Calculated properties

crystal, space group, system, method, remark, result, observed
potassium metaplumbate, "Cmc21, #36", "phosphorus substituting for oxygen (P_{O}) (next to 2 Pb), 1/18 substitution", r²SCAN, -, theoretical largest Eg near the Fermi energy 0.784 eV; theoretical HOMO-LUMO gap 0.784 eV, -
Bi2Ge3O9, P63/m, "Te substituting for Bi, 1 in 4", rVV10, -, theoretical largest Eg near the Fermi energy 2.664 eV; theoretical HOMO-LUMO gap 0.000 eV, -
K2SrSnCl6, "R3, #146", "neutral strontium-on-potassium antisite defect (Sr_{K}) (site 1 of 2), periodic cell with 30 atoms", LDA, -, theoretical largest Eg near the Fermi energy 2.255 eV; theoretical HOMO-LUMO gap 0.664 eV, -
nickel orthovanadate, "Cmce, #64", -, SCAN0, -, theoretical largest Eg near the Fermi energy 4.771 eV; theoretical HOMO-LUMO gap 4.771 eV; largest single-site spin moment (m_max) 1.751 μB, "band gap 2.29 eV (Kagome staircase, single crystal, 300 K, optical absorption), ordered moment 2.28 μB (single crystal, for Ni, 0.1 K, single-crystal neutron diffraction)"
ZrTiGe2O8, "P2, #3", "palladium substituting for germanium (Pd_{Ge}) (site 1 of 2), 1/4 substitution", GGA-PBEsol, -, theoretical largest Eg near the Fermi energy 1.786 eV; theoretical HOMO-LUMO gap 1.786 eV, -
HfGe3Si2N8, "R3m, #160", "neutral nitrogen monovacancy (V_{N}) (next to 3 Ge and 1 Si), periodic cell with 28 atoms", HSE, -, theoretical largest Eg near the Fermi energy 0.942 eV; theoretical HOMO-LUMO gap 0.000 eV, -
strontium aluminum niobate, "I4/m, #87", "neutral oxygen monovacancy (V_{O}) (site 2 of 2), periodic cell with 40 atoms", DD-r2SCANH, -, theoretical largest Eg near the Fermi energy 3.452 eV; theoretical HOMO-LUMO gap 1.971 eV, -
rhombohedral lanthanum aluminum oxide, -, "tungsten substituting for aluminum (W_{Al}), 1/8 substitution", GGA-PBEsol, -, theoretical largest Eg near the Fermi energy 2.896 eV; theoretical HOMO-LUMO gap 0.684 eV, "undoped LaAlO3 (perovskite, R-3c): band gap 5.6 eV"
AcFI2, -, "Te substituting for I in a sheet, 1 in 18", HSE, "doubtful: differences from other cells or methods may come from unequal k-meshes, smearings or other settings", theoretical largest Eg near the Fermi energy 2.512 eV, -
CdSnCl6, "R-3, #148", -, vdW-DF, -, theoretical largest Eg near the Fermi energy 1.936 eV; theoretical HOMO-LUMO gap 1.936 eV, -
BaGa4O7, Pmn21, "Ge substituting for Ga (site 2 of 2), 1 in 16", HSE, -, theoretical largest Eg near the Fermi energy 4.340 eV; theoretical HOMO-LUMO gap 0.000 eV, -
In3Ga4P3As4, "R3m, #160", -, r2SCAN+D3(BJ)-ATM, -, theoretical largest Eg near the Fermi energy 0.372 eV; theoretical HOMO-LUMO gap 0.372 eV, -